## Mg4MnO5 (#166), uniaxially strained by +1.6% along [0001]
rigid-ion Morse (force field) results
V/N: 10 Å³ per atom

## C16 Zr2Ni (#140)
CHGNet 0.3.0 (machine-learned potential) results
V/N: 19 Å³ per atom
lab value: volume 18.47 Å³/atom (diffraction)